Calculated properties

In the lab, CoO2 (Cm) shows a volume of 10.12 Å³/atom (diffraction). CoO2 (cobalt dioxide) (R-3m, No. 166) was studied in rVV10, where its volume equals 10.1 Å³/atom.
Y3Fe2Zn (P4/mmm) was studied in DFT-PBEsol (remark: doubtful: it relaxed to a cell whose proportions differ from the given one's by over 8%; without LO-TO splitting), where its highest zone-center phonon frequency equals 181 cm-1.
Measurements on SiC (4H, P63mc) at ambient pressure find a C33 of 547 GPa (single crystal, Brillouin scattering), a Poisson's ratio of 0.14, a longitudinal speed of sound of 13.5 km/s and a Debye temperature of 1300 K (300 K). Measurements on SiC (hexagonal (4H, 6H), P63mc) at ambient pressure find a C44 of 169 GPa (single crystal, one value given for both 4H and 6H). Measurements on SiC (phase not stated) at ambient pressure find a transverse speed of sound of 7220 m/s (ceramic, sintered, high density plate, ultrasound). Within DFT-PBEsol, 4H-silicon carbide (at 7.5 GPa) is found to have an elastic constant C33 of 589.6 GPa, an elastic constant C44 of 160.3 GPa, a Poisson's ratio (Hill average) of 0.196, a longitudinal speed of sound in a polycrystal of 12.34 km/s, a transverse speed of sound in a polycrystal of 7.583 km/s and an elastic Debye temperature of 1156 K.
Within DFT-HSE06, H2O2SSc2Se (Pm, No. 6) is found to have a calculated smallest direct gap of 2.877 eV.
CoW (Pmma, No. 51) (-0.75% biaxial strain in the (001) plane) was studied in DFT-PBEsol, where its lowest optical phonon at the zone centre (negative if imaginary) equals 70.78 cm⁻¹.
Within DFT-PBEsol, AuI7Sn2 (P-1, No. 2) is found to have a shear modulus (Hill average) of 8.63 GPa, a Young's modulus (Hill average) of 21.63 GPa, a highest zone-centre vibration of the computed cell of 186.6 cm⁻¹, a Poisson's ratio (Hill average) of 0.253, a longitudinal speed of sound in a polycrystal of 2.090 km/s and a transverse speed of sound in a polycrystal of 1.201 km/s.
Within DFT-r2SCAN, Hf2IrNbO8 (Cmm2, No. 35) is found to have a volume of 12.0 Å³/atom.
CdHgO3Zn (P1, No. 1) was studied in DFT-r2SCAN, where its formation energy equals -1.00 eV/atom.